Calculations on tetragonal Au5Al3 (P4/mmm) with r2SCAN+SOC yield an average DOS within approximately ±0.2 eV of the Fermi level of 0.220 states/eV per atom.
With PBEsol, we obtain for In3GaTe3Se (Cm) (+1.5% uniaxial strain along [010], other dimensions held) a theoretical band-gap energy of 0.00 eV.
Calculations on GaAlP2 (R3m) with revTPSS yield a mean atomic volume of 20.4 Å³/atom.
With AM05, we obtain for tetragonal Mn2V3Pt2Ni3 (P4/mmm) a theoretical band-gap energy of 0.00 eV.
With PBEsol, we obtain for tetragonal Co2FeNi3 (P4/mmm) (remark: without LO-TO splitting) a maximum zone-center phonon frequency (no LO-TO splitting) of 280 cm^-1.
Calculations on trigonal RuRh2Al3 (P-3m1) with r2SCAN yield a density of 8.156 g/cc, a nearest-neighbor distance averaged over all atoms of 2.572 Å, a cell parameter a of 4.208 Å, a c-axis length of 5.149 Å and a ⟨d⟩ from the Rh site to its 8 NNs of 2.578 Å.
With GFN1-xTB (tight binding), we obtain for trigonal ordered W0.25Mo0.75S0.25Se1.75 (P3m1) (remark: doubtful: it relaxed to a cell whose proportions differ from the given one's by over 8%) a theoretical band-gap energy of 0.60 eV.
Calculations on trigonal SnHfWS6 (P3m1) with TPSS yield an average DOS within approximately ±0.2 eV of the Fermi level of 0.201 states/eV per atom.
Calculations on rhombohedral CsPtF6 (R-3m) (under uniaxial strain of -3% in the [1-100] direction) with PET-MAD-S 1.6 (machine-learned potential) yield a strain energy of 2.018 meV/atom and a uniaxial tensile stress (negative in compression) of -1.143 GPa.
With PBEsol, we obtain for trigonal Ba3SrCo2O9 (P-3m1) a mean atomic volume of 14.2 Å³/atom.
Calculations on Cu2ZnSiSe4 (Pmn21) (+2% biaxial strain in the (010) plane) with r2SCAN yield a mean atomic volume of 21.6 Å³/atom.
With GFN1-xTB (tight binding), we obtain for rock-salt InP (Fm-3m) a polycrystalline shear modulus in the Voigt-Reuss-Hill approximation of 50.94 GPa, a Young's modulus (Voigt–Reuss–Hill average) of 130.6 GPa, a stiffness matrix element C11 of 264.6 GPa, a stiffness matrix element C12 of 17.67 GPa, a stiffness matrix element C44 of 25.40 GPa and a Poisson's ratio (Voigt–Reuss–Hill average) of 0.282. Experiment gives InP (F-43m) a shear modulus of 34.3 GPa (isotropic average of measured elastic constants) and a Young's modulus of 89 GPa. Experiment gives InP (zincblende, F-43m) a Poisson's ratio of 0.369 (300 K, stress and strain within {111} plane; derived from measured elastic constants, ultrasonic wave velocity).
Calculations on monoclinic Ba2Si3O8 (P21) (-0.75% biaxial strain parallel to (001)) with TASK (remark: doubtful) yield a harmonic mean of the directional hole effective masses of 6.432 mₑ.
With PBEsol, we obtain for rhombohedral K3TeO3F3 (R3) a stiffness matrix element C33 of 36.81 GPa, a stiffness matrix element C44 of 19.83 GPa, a Poisson's ratio (Voigt–Reuss–Hill average) of 0.292, a longitudinal wave velocity of the polycrystalline aggregate of 4.093 km/s, a transverse wave speed cT in a polycrystalline solid of 2.220 km/s and an elastic-constant Debye temperature TD of 285.5 K.
Calculations on cubic Kr (Fm-3m) (biaxially strained by +3% in the (111) plane, cell otherwise fixed) with r2SCAN+D3(BJ) yield an effective mass of electrons of 0.49 mₑ. As measured, unstrained Kr (solid, Fm-3m) has an electron mass of 0.5 m_e (from Wannier series of methyl iodide impurity, impurity absorption spectra).
Calculations on monoclinic CoNi4Cu3 (P2/m) with EAM (force field) yield a mean atomic volume of 11.3 Å³/atom.